| Crystal | Space group | Method | Result | measured |
|---|---|---|---|---|
| B6La | Pm-3m | LAK | lattice parameter a 4.170 Å | a = 4.145 Å |
| triclinic CuO4W | P-1 | rev-vdW-DF2 | lattice parameter a 4.718 Å; cell parameter along the b axis 4.904 Å; unit-cell edge length c 5.925 Å; unit-cell parameter α 87.56 °; unit-cell angle β 82.20 °; angle between the a and b axes 86.93 ° | a = 4.709, b = 5.845, c = 4.884 Å (triclinic cuproscheelite, powder x-ray diffraction, on the paper's own axes) |
| CrF3 | R-3c | PBEsol | lattice parameter a 4.980 Å; unit-cell edge length c 13.154 Å | a = 4.989, c = 13.219 Å (VF3 type) |
| L12 Au3Pd | - | PBE0 | lattice parameter a 4.075 Å | - |